First-principles data

r²SCAN+D3 gives half-Heusler titanium nickel tin a stiffness matrix element C33 of 257 GPa, a stiffness matrix element C44 of 75.3 GPa and a stiffness matrix element C66 of 75.3 GPa. B3LYP gives GaCl3 (gallium(III) chloride) (C2/m) (remark: it relaxed far from the starting structure) a calculated bandgap of 6.39 eV. r²SCAN+D3 predicts that NiTa2O6 (nickel tantalate) (P42/mnm) has an E_form of -2.70 eV per atom. vdW-DF2 gives Magnéli phase V5O9 a unit-cell parameter a of 5.603 Å, a b-axis length of 7.141 Å, a unit-cell parameter c of 8.550 Å, an angle between the b and c axes of 69.55 deg, a beta of 75.14 deg and a unit cell angle ∠(a, b) of 70.96 deg. Experimentally, V5O9 (P-1) has a = 5.467, b = 7.007 Å (X-ray diffraction, on the paper's own axes). r²SCAN+D4 gives rhombohedral Sb2Te3 (R-3m) a calculated bandgap of 0.36 eV. Measurements on Sb2Te3 (R-3m) find a band gap of 0.3 eV (rhombohedral). optB86b-vdW gives EuCd2P2 (europium cadmium phosphide) (P-3m1) a net magnetization of 1.40 Bohr magnetons per atom. In experiments on it, the saturation moment per atom is 1.38 μB (trigonal CaAl2Si2-type, 1.8 K, magnetometry). vdW-DF3-opt2 predicts that CsCl-type iron monoaluminide has an E_form of -0.35 eV per atom. Experiment gives it a formation enthalpy of -12.2 kcal/mol (B2). RPBE gives Zn2SiO4 (R-3) a calculated Eg (direct) of 2.77 eV. When it is measured, the band gap is 5.4 eV (willemite).